DFT results

| Compound | Space group | System | experimental value | Method | Remark | Result |
|---|---|---|---|---|---|---|
| RuSi2 | P4/mmm | - | RuSi2 (phase not stated): formation enthalpy -0.231 eV/atom (298 K) | RPA@PBEsol | doubtful: it includes the strain energy of another functional's geometry | ΔHf -0.4 eV/atom |
| tetragonal TiAgZnIn | #99 | - | - | PET-OMAD-S (machine-learned potential) | without LO-TO splitting | highest optical phonon frequency at Γ 226 1/cm |
| wurtzite LiCl | - | - | LiCl (Fm-3m): highest zone-centre phonon 201 cm⁻¹ (film, far-infrared transmission) | PBEsol | without LO-TO splitting | highest optical phonon frequency at Γ 368 1/cm |
| tetragonal Rb2LiTeH | #123 | - | - | PET-OMat-S (machine-learned potential) | - | B0 16 GPa |
| tetragonal LiLa2CuO2Te2 | #115 | - | - | PBEsol | - | softest optical mode frequency at q = 0 (negative if unstable) 65.59 1/cm; mean clamped-ion dielectric constant 7.945; orientationally averaged refractive index in the long-wavelength limit 2.819 |
| orthorhombic ordered BaHf0.5Ti0.5RhP2 | #21 | - | - | PBEsol | - | average volume per atom 21 A^3/atom |
| monoclinic Cs3La2ScS6 | #8 | - | - | PBEsol | - | B0 42 GPa |
| GeSi3 | P3m1 | -1.2% biaxial strain in the (0001) plane | - | LAK | - | theoretical band gap 1.0 eV |
| monoclinic TlI | #11 | - | TlI (Pm-3m): volume 36.99 Å³/atom (diffraction) | LDA | - | average volume per atom 36 A^3/atom |
| layered LiNbO2 | - | - | - | MS0 | - | theoretical band gap 1.9 eV |
| CsSbCl6 | R-3 | +2.4% biaxial strain in the (0001) plane, other dimensions held | - | r²SCAN+D3(BJ)-ATM | without LO-TO splitting | highest optical phonon frequency at Γ 323 1/cm |
| tetragonal Cu2ZnSnS4 | #112 | - | - | DD-RSH-CAM | - | theoretical band gap 1.7 eV |
| tetragonal Co2NiCdN | #123 | cell parameters taken from Co2NiZnN | - | PET-OMat-S (machine-learned potential) | - | softest optical mode frequency at q = 0 (negative if unstable) 150.3 1/cm |
| tetragonal In3AsSb2 | #115 | - | - | PBEsol | - | softest optical mode frequency at q = 0 (negative if unstable) 31.24 1/cm; Tr(κL)/3 at 300 K 8.538 W m-1 K-1; in-plane (⊥ c) lattice thermal conductivity at 300 K 9.342 W m-1 K-1; phonon thermal conductivity along the c-axis at 300 K 6.932 W m-1 K-1; κl,avg (300 K, no isotope scattering) 8.566 W m-1 K-1 |
| cubic TaAgCu4 | #216 | - | - | PBEsol | - | average volume per atom 13 A^3/atom |
| trigonal YCuS2 | #156 | - | YCuS2 (Pnma): volume 21.06 Å³/atom (diffraction) | LDA | - | average volume per atom 19 A^3/atom |
| Ta3Ga | Pm-3n | - | - | PBEsol | - | ΔHf -0.1 eV/atom |
| trigonal TiMoS3Se | #156 | - | - | r²SCAN+D3(BJ) | - | average volume per atom 19 A^3/atom |
| Ag2MgHgF6 | R-3 | - | - | r2SCAN | - | theoretical density 6.740 g/cm³; avg. NN distance rNN 2.086 angstrom; unit-cell parameter a 5.922 angstrom; mean distance between the silver site and the 6 closest atoms 2.568 angstrom |
| rhombohedral Mg3N2 | #167 | pressurized to 8 GPa | - | r2SCAN | without LO-TO splitting | highest optical phonon frequency at Γ 628 1/cm |
| tetragonal YSeF | #129 | - | - | r2SCAN | - | ΔHf -3.2 eV/atom |
| tetragonal Sc2ZrGa | #123 | - | - | HSE06 | - | average volume per atom 21 A^3/atom |
| cubic Sr2ZrPdO6 | #225 | - | - | mBEEF | - | ΔHf -2.7 eV/atom |
| AgCuZnSiTe4 | I-4 | - | - | PET-OMat-S (machine-learned potential) | - | average volume per atom 29 A^3/atom |
| tetragonal ordered In0.5Ga0.25Al0.25As | #115 | - | - | r2SCAN | - | softest optical mode frequency at q = 0 (negative if unstable) 53.03 1/cm; Tr(κL)/3 at 300 K 20.00 W m-1 K-1; in-plane (⊥ c) lattice thermal conductivity at 300 K 21.88 W m-1 K-1; phonon thermal conductivity along the c-axis at 300 K 16.25 W m-1 K-1; κl,avg (300 K, no isotope scattering) 20.08 W m-1 K-1 |
| rhombohedral YInSSe | #160 | - | - | r2SCAN | without LO-TO splitting | highest optical phonon frequency at Γ 245 1/cm |
| rhombohedral Al5N2As3 | #160 | - | - | SevenNet-0 (machine-learned potential) | - | softest optical mode frequency at q = 0 (negative if unstable) 52.86 1/cm |
| rhombohedral RbYTe2 | #160 | - | - | PBEsol | - | ΔHf -1.4 eV/atom |
| tetragonal GaAl2PAs2 | #119 | +2% [001] uniaxial strain | - | DD-r²SCANH | - | theoretical smallest direct gap 2.343 eV |
| C15 TiCo2 | #227 | [001]–[110] shear strain: +5.4% | - | HSE06 | - | theoretical band gap 0.0 eV |
| monoclinic NaCrTiS4 | #8 | pressurized to 2.5 GPa | - | HLE17 | - | largest local magnetic moment (spin contribution) 3.250 μB |
| orthorhombic ordered La2Se1.5S1.5 | #26 | - | - | MACE-MPA-0+D3(BJ) (machine-learned potential) | - | ΔHf -2.2 eV/atom |